Calculated properties

## BaSnWO6 in P312
MS1 results
remark: doubtful
mh* (harmonic average over directions): 2.130 m₀

## rhombohedral Mo2N in R-3m, at a pressure of 2 GPa
hybrid DFT (HSE06) results
volume per atom: 11.6 Å3/atom
measured: Mo2N (I41/amd) at ambient pressure: volume 11.76 Å³/atom (diffraction)